First-principles data

DFT-r2SCAN run on Ba2Hg3S2 (P4/nmm, tetragonal), (001) surface plane finished: surface energy = 0.11 J/m²
DFT-r2SCAN run on YRh(BO3)2 (R-3, rhombohedral) finished: mean linear thermal expansion at 300 K in the full quasi-harmonic approximation by r2SCAN = 3.4 10⁻⁶/K, lowest thermal expansion in any direction at 300 K by r2SCAN = 0.8 10⁻⁶/K, highest thermal expansion in any direction at 300 K by r2SCAN = 8.4 10⁻⁶/K
DFT-r2SCAN run on Fe4CoAlSi4 (P4mm, tetragonal), (110) surface plane finished: work function = 4.83 eV
r2SCANh run on BaAu2O4 (I4_1/a, tetragonal) finished: volume = 15.2 Å³ per atom; vs experiment: volume = 15.14 Å³/atom (diffraction)